Calculated properties

crystal & space group & case & functional & remark & result & expt. \\
\hline
anti-Ruddlesden–Popper Ba4As2O & I4/mmm & - & GGA-PBEsol & - & unit cell dimension a 5.152 angstrom; c-axis length 17.13 angstrom; density 5.222 g cm⁻³; average nearest-neighbor distance 2.889 angstrom; shortest center-to-vertex distance in the O coordination polyhedron 2.576 angstrom; d$_{max}$ from O to its first coordination shell 2.576 angstrom & a = 5.125 Å \\
hexagonal molybdenum phosphide (MoP) & P6$_{3}$/mmc & - & PW91 & - & DOS near E$_{F}$ (about ±0.4 eV) 0.445 states/eV per atom & - \\
tetragonal strontium chloride (SrCl$_{2}$) & I4$_{1}$/amd & - & PBE+D3(BJ) & - & calculated band gap 5.5 eV & SrCl2 (Fm-3m): band gap = 7.5 eV (Cl K and L2) \\
tetragonal MnAu$_{2}$ intermetallic & I4/mmm & - & GGA-PBE & - & magnetic moment 1.4 μB/atom & saturation moment per atom = 1.16 μB (in a saturating field, field-induced ferromagnetic state, above 20 kOe) \\
Hf2ZrGeSi2N8 & C2 & - & PET-OMAD-S (machine-learned potential) & - & mean atomic volume 12 Å3/atom & - \\
orthorhombic strontium magnesium hydride (SrMgH$_{4}$) & Cmc2$_{1}$ & - & GGA-PBE & - & softest optical mode frequency at q = 0 (negative if unstable) 81.31 cm⁻¹; one-third of the trace of the high-frequency dielectric tensor 4.122 & - \\
monoclinic ZnY$_{6}$SiN$_{8}$ & Pm & - & MACE-MPA-0+D3(BJ) (machine-learned potential) & - & heat of formation -1.4 eV/atom & - \\
wurtzite AlP & P6$_{3}$mc & - & HSEsol & - & calculated band gap 2.6 eV & AlP (F-43m): band gap = 2.5 eV (0 K) \\
orthorhombic HfZrGe$_{2}$O$_{8}$ & Pmm2 & P = 8 GPa & HSE06@PBE & - & calculated smallest direct gap 2.714 eV & - \\
rhombohedral hafnium niobium nitride (Hf$_{2}$Nb$_{3}$N$_{5}$) & R$\bar{3}$m & - & LAK & - & calculated band gap 0.0 eV & - \\
orthorhombic Ir$_{2}$PtCuAl$_{8}$ intermetallic & C222 & uniaxial strain ε = +2.4% along [001] & GGA-PBEsol & doubtful: the average over energy may be far from the value at the Fermi level itself, and can even change the other way & DOS near E$_{F}$ (about ±0.4 eV) 0.426 states/eV per atom & - \\
B31 NiSi & - & +3% biaxial strain parallel to (001) & r²SCAN & - & DOS near E$_{F}$ (about ±0.2 eV) 0.248 states/eV per atom; mean in-plane stress (negative in compression) 8.632 GPa & - \\
orthorhombic vanadium hafnium niobium carbide (VHf$_{2}$NbC$_{4}$) & Pmmm & -3% biaxial strain parallel to (001) & r²SCAN & - & d$_{max}$ from V to its first coordination shell 2.197 angstrom; ε$_{zz}$ (z normal to the (001) plane) 1.704 % & - \\
Pb3Si5 & Pmm2 & - & GGA-PBEsol & - & bulk elastic modulus 53 GPa & - \\
tetragonal K$_{2}$BaGeO$_{4}$ & I$\bar{4}$ & P = 3 GPa & GGA-PBEsol & - & unit cell dimension a 6.286 angstrom; c-axis length 7.209 angstrom; density 4.106 g cm⁻³; average nearest-neighbor distance 2.115 angstrom; shortest center-to-vertex distance in the Ge coordination polyhedron 1.772 angstrom; d$_{max}$ from Ge to its first coordination shell 1.772 angstrom & - \\
tetragonal potassium sodium chloride (K$_{4}$NaCl$_{5}$) & I4/m & P = 2 GPa & GGA-PBE & - & mean atomic volume 28 Å3/atom & - \\
InAlO3 & Pm-3m & - & GGA-PBEsol & - & DOS near E$_{F}$ (about ±0.2 eV) 0.270 states/eV per atom & - \\
CSi2O6 & C222 & - & PBE+U & - & calculated smallest direct gap 6.220 eV & - \\
hexagonal tantalum niobium nitride (TaNb$_{5}$N$_{6}$) & P$\bar{6}$2m & +0.8% biaxial strain parallel to (0001) & GGA-PBEsol & - & mean atomic volume 11 Å3/atom & - \\
monoclinic W$_{2}$MoS$_{4}$Se$_{2}$ & Cm & - & PBE+D3(BJ) & - & heat of formation -0.8 eV/atom & - \\
hexagonal PbMgSSe & P$\bar{6}$m2 & - & GGA-PBE & - & electron band mass 0.38 mₑ & - \\
hexagonal K$_{6}$CSe & P$\bar{6}$m2 & - & GGA-PBE & doubtful: it includes the strain energy of another functional's geometry & heat of formation 0.3 eV/atom & - \\
trigonal WMoS$_{2}$Se$_{2}$ & P$\bar{3}$m1 & uniaxial strain ε = +1% along [1$\bar{1}$00] & PBE+D3(BJ) & doubtful: the gap is so narrow that the bands may be inverted & reciprocal of the direction-averaged inverse hole effective mass 0.985 mₑ & - \\
orthorhombic TiSi$_{2}$O$_{6}$ & C222 & shear strain of +4.5% between the [001] and [100] directions & DFT-LDA & - & calculated band gap 4.2 eV & - \\
10H-ZnS & - & - & r²SCAN & - & unit cell dimension a 3.809 angstrom; c-axis length 31.12 angstrom; density 4.138 g cm⁻³; average nearest-neighbor distance 2.333 angstrom; shortest center-to-vertex distance in the S coordination polyhedron 2.332 angstrom; d$_{max}$ from S to its first coordination shell 2.338 angstrom & a = 3.824, c = 31.2 Å (wurtzite 10H); ZnS (hexagonal, P63mc): density = 4.09 g/cm³ \\
CaTiCd4Sb4 & P2/m, #10 & - & GGA-PBEsol & - & heat of formation -0.2 eV/atom & - \\
monoclinic titanium zirconium nitride (Ti$_{2}$ZrN$_{3}$) & P2/m & - & LAK & doubtful: it includes the strain energy of another functional's geometry & heat of formation -1.8 eV/atom & - \\
Pb3GeSe4 & P4/mmm & - & DFT-LDA & - & bulk elastic modulus 61 GPa & - \\
monoclinic Si$_{3}$GeC$_{2}$ & Cc & - & CHGNet 0.3.0 (machine-learned potential) & - & mean atomic volume 13 Å3/atom & - \\
monoclinic CuSbS$_{2}$O$_{8}$ & Pm & -2.4% biaxial strain parallel to (001) & GGA-PBEsol & - & mean atomic volume 12 Å3/atom & - \\
tetragonal NaGdGa$_{6}$ intermetallic & P4/mmm & -4.5% biaxial strain parallel to (110) & GGA-PBE & - & magnetic moment 0.9 μB/atom & - \\
tetragonal aluminum gallium arsenide (AlGaAs$_{2}$) & P$\bar{4}$m2 & -1.6% biaxial strain parallel to (001) & GGA-PBEsol & - & softest optical mode frequency at q = 0 (negative if unstable) 55.46 cm⁻¹ & - \\